At the AM05 level, a (001) film of Co5Ni2 (about 11 Å thick ({210} on the underlying cubic axes)) shows a density of states within about 0.2 eV of the Fermi energy of 1.097 states/eV per atom, a spin polarisation near the Fermi level of -69.64 % and a largest local spin magnetic moment μ_spin of 1.966 μB. According to PBEsol, SnInAu (P4_2/mmc, No. 131) has a density of states within about 0.4 eV of the Fermi energy of 0.362 states/eV per atom. According to r2SCAN, the (10-11) face of Sn5Pt2 (R-3m, No. 166) (3.9 Å film) has a density of states within about 0.2 eV of the Fermi energy of 0.515 states/eV per atom. At the r2SCAN level, the (11-20) face of Ni7Co2 (P-31m, No. 162) (6.4 Å film) shows a mean NN distance of 2.394 Å, a height difference between the highest and lowest nuclei in the film of 5.457 Å and a smallest interatomic separation of 2.379 Å. According to r2SCAN+rVV10, Al substituting for Ge (site 1 of 2) in LaGe2TaO8 (I-4) (1 in 4) has a substitution energy of -1.33 eV. According to HSE06, Cr substituting for Te in TeO3 (R-3c) (1 in 8) has a computed width of the largest electronic gap close to EF of 2.224 eV and a computed electronic gap between occupied and empty levels of 2.224 eV. In experiments on undoped TeO3 (VF3-type rhombohedral (phase I, beta-TeO3), R-3c), the band gap is 3.25 eV (powder). At the PET-OMat-S (machine-learned potential) level, a Ta_Zr center (site 3 of 3) in ordered Hf0.375Zr0.625N (R-3m, No. 166) (1 in 10) shows a substitution energy of 1.82 eV. According to r2SCAN, the (110) face of Al4Cu5 (I4/mmm, No. 139) (16.7 Å film) has a mean NN distance of 2.534 Å, a height difference between the highest and lowest nuclei in the film of 14.77 Å and a smallest interatomic separation of 2.505 Å. According to PBEsol, a Pb_Al center (site 2 of 4) in Al4Ga2AsSb5 (P3m1, No. 156) (1 in 16) (remark: doubtful: the moment doesn't fit the electron count, so bands are partly filled on this k-mesh) has a net μ_spin per cell of 0.555 μB and a largest local spin magnetic moment μ_spin of 0.056 μB. At the EAM (force field) level, the (110) face of CuPt2Co (P4/mmm, No. 123) (5.7 Å film) shows a γ_surf of 2.50 J/m2. At the r2SCAN level, the (100) face of AlAuTa2 (I4/mmm, No. 139) (7.8 Å film) shows a work function Φ of 4.15 eV. According to r2SCAN, a Cd_Au center in Ga6AuCa (P4/mmm, No. 123) (1 in 4) has a density of states within about 0.4 eV of the Fermi energy of 0.270 states/eV per atom. At the r2SCAN+D3(BJ)-ATM+SOC level, a Sn_In center in In2GeSiO7 (Cm, No. 8) (1 in 6) shows a substitution energy of 1.78 eV. According to r2SCAN, an O_N center (site 1 of 7) in Nb4Ta3N7 (Amm2, No. 38) (7.14% O) has a lattice parameter along the a axis of 2.886 Å, a b of 2.947 Å, a lattice parameter c of 35.69 Å, a ⟨dNN⟩ (dopant site, 6-fold coordination) of 2.241 Å and a change in average atomic volume of 0.128 %. At the HSE06 level, a Mn_Zr center (site 1 of 3) in NbZr6C7 (R-3m, No. 166) (1 in 18) (remark: doubtful: the cell isn't fully relaxed) shows a density of states within about 0.4 eV of the Fermi energy of 0.155 states/eV per atom, a spin polarisation near the Fermi level of 0.46 %, a net μ_spin per cell of 2.793 μB and a largest local spin magnetic moment μ_spin of 3.405 μB. At the HSE06 level, a Pd_Pt center (4-fold site) in Pt3FeY2Ge4 (P-4m2, No. 115) (1 in 12) shows a density of states within about 0.4 eV of the Fermi energy of 0.333 states/eV per atom. According to MACE-MPA-0 (machine-learned potential), the (001) surface of Mn2Ge (I4/mmm) (12.3 Å film) has a γ_surf of 0.90 J/m2. At the r2SCAN level, a V_O⁰ center (5-fold site) in ZnCu2CaBa2O6 (P4/mmm, No. 123) (48-atom cell) shows a density of states within about 0.4 eV of the Fermi energy of 0.124 states/eV per atom. At the r2SCAN level, a Bi_Si center in PtIrSi (F-43m, No. 216) (1 in 8) shows a substitution energy of 4.56 eV. At the r2SCAN+rVV10 level, Ga2BaSi2 (Cmcm, No. 63) shows a density of states within about 0.4 eV of the Fermi energy of 0.157 states/eV per atom. According to r2SCAN, an Au_Rh center in ordered RhGa0.25Al0.75 (P4/mmm, No. 123) (1 in 16) has a density of states within about 0.4 eV of the Fermi energy of 0.425 states/eV per atom. According to PBEsol, the (110) face of B3 aluminum arsenide (12.1 Å film) has a γ_surf of 0.81 J/m2. According to r2SCAN, Ba3TaTi2O9 (P-3m1) has a computed band gap of 0.00 eV. According to HSE06, the (11-20) face of TaCaN2 (R-3m, No. 166) (9.4 Å film) has a computed band gap of 0.00 eV.